S3SeW2 [P3m1, no. 156] was studied in r2SCAN (remark: doubtful: it includes the strain energy of another functional's geometry), where its heat of formation equals -0.81 eV/atom.
Within BLYP, AuAgZn2 [Fm-3m] is found to have a DOS near EF (about ±0.2 eV) of 0.269 states/eV per atom and an average Fermi velocity of 13.51 10⁵ m/s.
Within PBE, Li2NbO6Ta [R3, no. 146] ([0001]–[1-100] shear strain: +3.6%) (remark: doubtful) is found to have a reciprocal of the direction-averaged inverse hole effective mass of 1.838 m_e.
Within SevenNet-l3i5+D3(BJ) (machine-learned potential), Cd5HgSe6 [Cm, no. 8] (-1.2% strain applied along the [100] axis) is found to have a strain energy of 0.459 meV atom⁻¹ and a stress along the uniaxial loading direction (positive for tension) of -0.421 GPa.
A sheet of MoSSe (+3% biaxial strain in its plane) was studied in SCAN, where its VBM depth below vacuum equals 5.73 eV.
Within GFN1-xTB (tight binding), 10H-silicon carbide [P3m1, no. 156] (+2% strain applied along the [0001] axis) is found to have a CBM effective mass of 0.60 m_e. When unstrained SiC (phase not stated) is measured, the electron mass is 0.6 m_e (mean value).
Au2S [Pn-3m] was studied in WC, where its heat of formation equals 0.13 eV/atom.
Within PET-OMat-S (machine-learned potential), polar orthorhombic zirconium dioxide is found to have a V/N of 11.6 Å^3/atom. In experiments on ZrO2 (Pca21), the volume is 11.28 Å³/atom (diffraction).
Within PBEsol, Os3Si [Fm-3m, no. 225] (same cell size and shape as Mo3Si) (remark: doubtful) is found to have a net spin moment of 0.00 Bohr magnetons per atom.
Within PBE+U, Cd2CoGeO5 [P21, no. 4] is found to have a cell parameter a of 5.083 Å, a cell parameter along the b axis of 6.884 Å, a unit-cell edge length c of 6.932 Å and a conventional unit cell angle β of 91.10 °.
silicon dioxide [P6422, no. 181] was studied in GW (G0W0 from PBEsol), where its computed minimum vertical band gap equals 8.874 eV. In experiments on SiO2 (P42/mnm), the optical gap is 8.75 eV (single crystal, 290 K, optical absorption threshold).
Within PBEsol, gold [Fm-3m, no. 225] is found to have a bulk modulus B0 of 176 GPa. Experimentally, Au (Fm-3m) has a bulk modulus of 173.2 GPa (fcc, 293 K).
Within optB88-vdW, a sheet of FeS (+1.5% uniaxial strain in its plane, at right angles to a shortest lattice vector, other dimensions held) is found to have an electron work function of 4.93 eV.
Within SevenNet-l3i5 (machine-learned potential), AlCdInO4 [R3m, no. 160] (same cell size and shape as InAlZnO4) is found to have a minimum optical phonon frequency ω_min at the Γ point (imaginary modes negative) of 55.80 cm-1.
Within r2SCAN, CrN2Nb [R-3m, no. 166] (P = 15 GPa) (remark: doubtful: it relaxed to a cell whose proportions differ from the given one's by over 8%) is found to have a DOS near EF (about ±0.2 eV) of 0.486 states/eV per atom, an average Fermi velocity of 4.352 10⁵ m/s, an electron spin polarization in an energy window around EF of 39.28 % and a highest spin moment of any atom of 2.630 μ_B.
VSnS4 [Cmmm] was studied in PBE, where its V/N equals 21.5 Å^3/atom.